Calculated properties

We ran HLE17 on the ordered Ga0.6Al0.4As0.4Sb0.6 (1 0 0) surface [I-4m2] (4.2-Å-thick slab) (remark: doubtful: the cells may differ in a second way, such as a distortion that only some of them made, so their differences needn't come from the stated change) and found that its calculated Eg (direct) is 1.323 eV.

When the PbSnSe2 (11-20) surface [R-3m] (8.5-Å-thick slab) is calculated with HISS, the calculated Eg (direct) is 1.505 eV.

We ran r²SCAN+rVV10 on the (11-20) surface of CdHg2ZnS4 [P3m1] (10.1 Å film) and found that its calculated Eg (direct) is 1.395 eV.

We ran hybrid DFT (HSE06) on the BaAg2SiS2Te2 (1 0 0) surface [C2] (7.1-Å-thick slab) and found that its calculated Eg (direct) is 2.746 eV.

We ran DFT (r2SCAN) on the RbK2Bi (11-20) surface [P-6m2] (6.2-Å-thick slab) and found that its calculated Eg (direct) is 0.241 eV.

We ran hybrid DFT (HSE06) on Rb2PdO2 [Immm] and found that its calculated Eg (direct) is 3.290 eV.

We ran DFT (r2SCAN) on the (110) surface of stishovite (SiO2) [P42/mnm] (8.9 Å film) and found that its calculated Eg (direct) is 4.452 eV. In experiments on bulk SiO2 (P42/mnm), the optical gap is 8.75 eV (single crystal, 290 K, optical absorption threshold).

We ran DFT (r2SCAN) on PbTe [P63/mmc] and found that its calculated Eg (direct) is 0.474 eV. Experiment gives PbTe (rocksalt, Fm-3m) a smallest direct gap of 0.32 eV (300 K).

When a (1 1 0)-oriented surface of silver metaborate (AgBO2) [I-42d] (14.8-Å-thick slab) is calculated with TASK, the calculated Eg (direct) is 2.476 eV.

We ran DFT (r2SCAN) on the ordered LiMg0.5Zn0.5N (11-20) surface [R3m] (8.7-Å-thick slab) and found that its calculated Eg (direct) is 1.235 eV.

We ran HSE06+D3 on ZrSn2S2Se4 [C2/m] and found that its calculated Eg (direct) is 1.417 eV.

When a (0 0 1)-oriented surface of calcium metavanadate (CaV2O6) [C2/c] (5.6-Å-thick slab) is calculated with HISS, the calculated Eg (direct) is 5.275 eV.

When GaMoO4F [P4/nmm] is calculated with DFT (PBEsol), the calculated Eg (direct) is 3.080 eV.

We ran hybrid DFT (HSE06) on the (100) surface of Li2SrGeS4 [I-42m] (16.3 Å film) and found that its calculated Eg (direct) is 3.338 eV. In experiments on bulk Li2SrGeS4 (I-42m), the band gap is 3.75 eV (powder, optical absorption edge).

We ran HISS on lithium oxide (Li2O) [P4_2/mnm] and found that its calculated Eg (direct) is 5.971 eV.

When a (100)-oriented film of PtSiS (roughly 9 Å in thickness, outermost S sites occupied by Se) is calculated with hybrid DFT (HSE06), the calculated Eg (direct) is 0.680 eV.